Simulation summary

| compound | space group | case | functional | remark | result | experiment |
|---|---|---|---|---|---|---|
| CaTa6Ru3 | P4/mmm | (001)-oriented surface | r²SCAN | - | work function Φ 2.38 eV | - |
| lucabindiite (KAs4O6Cl) | - | (0001)-oriented surface | HSE06, with the vacuum from r2SCAN+rVV10 | - | HSE06 E_vac − E_VBM at the most stable surface 7.07 eV; HSE06 electron affinity 2.40 eV | - |
| LuIrBi | F-43m | - | r2SCAN+rVV10 | - | D_calc 13.63 g cm⁻³; energy relative to the most stable decomposition products 56 meV per atom; cohesion energy 5.60 eV per atom; D(EF) 0.75 per eV per atom | - |
| LaIrAs | I41md | - | r²SCAN | - | D_calc 10.14 g cm⁻³; energy relative to the most stable decomposition products 56 meV per atom; cohesion energy 5.81 eV per atom; D(EF) 0.52 per eV per atom | - |
| Ba2MgB6O12 | R-3 | - | r2SCAN+rVV10 | - | D_calc 3.92 g cm⁻³; energy relative to the most stable decomposition products 11 meV per atom; cohesion energy 6.63 eV per atom | - |
| ZrMoP | P-62m | - | r²SCAN | - | D_calc 7.57 g cm⁻³; energy relative to the most stable decomposition products -35 meV per atom; cohesion energy 5.98 eV per atom; D(EF) 0.38 per eV per atom | - |
| La2PTe | R-3m | (10-17)-oriented surface | PBE | - | work function Φ 3.25 eV | - |
| MoS2: monolayer MoS2 with 1 Ni and 3 O added, structure 9c5ba9 | - | - | Our DFT code (PBEsol) | - | E_rel (start = 0) -4.23 eV | - |
| CuXeI | P4/nmm | - | r2SCAN+D4 | - | D_calc 4.82 g cm⁻³; energy relative to the most stable decomposition products 34 meV per atom | - |
| alpha-Zr2N2S | - | - | r²SCAN | - | theoretical Eg^dir 1.95 eV | - |
| ThRuIn | Pnma | - | r²SCAN | - | theoretical band gap 0.00 eV | - |
| H2N–Si(μ-NH)Si–F dimer unit | - | - | PBE | - | ΔE(strain + steric) -0.09 eV per dimer; ionisation energy 4.44 eV | - |
| Zr3Ni | Cmcm | no spin | r²SCAN | - | D_calc 6.89 g cm⁻³; cohesion energy 5.58 eV per atom; D(EF) 1.11 per eV per atom | - |
| BaGaSi | P-6m2 | (10-11) surface | r2SCAN+rVV10 | - | surface energy per unit area 0.74 J/m^2 | - |
| C-polar (111) surface of zinc-blende SiC with CN at two-thirds of the sites and arsenic at the rest | - | - | Our DFT code (LDA) | - | grafting energy 0.160 eV per site; IP 10.0 eV; χ 8.72 eV | - |
| NpSbO | P4/nmm | face: (0 0 1) | PET-OMat, on slabs that it relaxed and DFT didn't | - | Wulff-averaged surface energy from slabs optimized solely with a machine-learned force field 0.49 J/m^2; area fraction of the dominant facet family in the Wulff shape (slabs relaxed by MLIP only) 31 %; flatness of the equilibrium crystal shape from slabs relaxed only with a machine-learned interatomic potential 1; equilibrium crystal shape (ECS) elongation from MLIP-only slab relaxations 1.15; Wulff shape sphericity from slabs relaxed only with a machine-learned potential 0.92; relative area of {001} on the equilibrium crystal shape (ECS), from slabs optimised with an ML interatomic potential alone 2 % | - |
| BaAu | Fm-3m | (210)-oriented surface | PBE | - | work function Φ 2.49 eV | - |
| cubic CsPbF3 | Pm-3m | - | r²SCAN | - | volume 22.6 Å³ per atom | volume = 22.12 Å³/atom (diffraction) |
| ScCu2 | I4/mmm | (110) surface | RPBE | - | activation barrier Ea for dissociating gaseous NH3 on the surface, calculated with the RPBE functional 0.29 eV; RPBE energy barrier for NH3 dissociation from the molecularly adsorbed state 1.11 eV; DFT-RPBE transition state energy for dissociative chemisorption of NH3 0.29 eV; adsorption energy of intact NH3 (RPBE) -0.82 eV; DFT-RPBE energy of side-by-side NH3 dissociation products -0.91 eV | - |
| K7LiSc8Cl16F16 | Fmm2 | no spin | r²SCAN | - | enthalpy of formation -3.19 eV per atom | - |
| Ra2ScInO5 | Ima2 | - | r²SCAN | - | volume 17.3 Å³ per atom | - |
| SrMo2As2 | I4/mmm | - | r²SCAN | - | D_calc 6.76 g cm⁻³; energy relative to the most stable decomposition products 91 meV per atom; cohesion energy 4.33 eV per atom; D(EF) 0.62 per eV per atom | - |
| PrPt4B | P6/mmm | - | r²SCAN | 4f moments left out | magnetic moment per atom 0.00 μB/atom | - |
| HfSnO4 | Cmmm | - | r²SCAN | - | ε(0) 16.4 | - |
| YZnAsO | P4/nmm | - | r²SCAN | - | theoretical band gap 1.61 eV | band gap = 1.9 eV (optical) |
| Al/Al(100) at −2% strain, 290 K and 3 ML/s | - | - | PBE | - | activation energy for step descent 0.563 eV | - |
| high-k/metal gate stack of TiN, 1.8 nm HfO2 and 0.7 nm interfacial SiO2 with 2 Sc at the cap plane, 3 atom(s) missing from the O plane and 4 missing from the contact plane | - | - | Our DFT code (PBE) | - | gate voltage at threshold 0.606 V; log10 gate leakage -5.65 A/cm²; Φm,eff 4.81 eV; W_sep 7.35 J/m^2 | - |
| NaBaP7 | P21/m | H in an interstitial position | r2SCAN+rVV10, against HSE06's band edges | - | donor ionisation energy (EC − ED) 1.45 eV; acceptor level of interstitial hydrogen above the valence-band maximum 1.25 eV; ionisation energy of the defect's deepest level with respect to the closer band edge 1.08 eV | - |
| Ba2Rh3Cu | R-3m | - | r²SCAN | the magnetic order is undecided | largest atom-resolved magnetic moment 0.45 μB; μ0M 0.00 T; absolute value of the spin polarization at EF 0.0 %; energy advantage of parallel spin alignment over the best alternative arrangement -1.9 meV per magnetic atom | - |
| crystal of GaP grown at anion share 0 and a temperature of 900 °C, with zinc doping of 10^17 per cm³ | - | - | VASP (PBEsol) | - | log10 of the p-type carrier density in 1/cm³ 16.98; acceptor ionization energy 0.0404 eV; log₁₀ of the solute saturation concentration in cm⁻³ 19.67; supersaturation (μ − μ_sat) -0.958 eV | - |
| TlAs2O6 | P-31m | - | r²SCAN | - | enthalpy of formation -1.24 eV per atom | - |
| LuRu3C | Pm-3m | (110)-oriented surface | r²SCAN | - | surface energy per unit area 2.66 J/m^2 | - |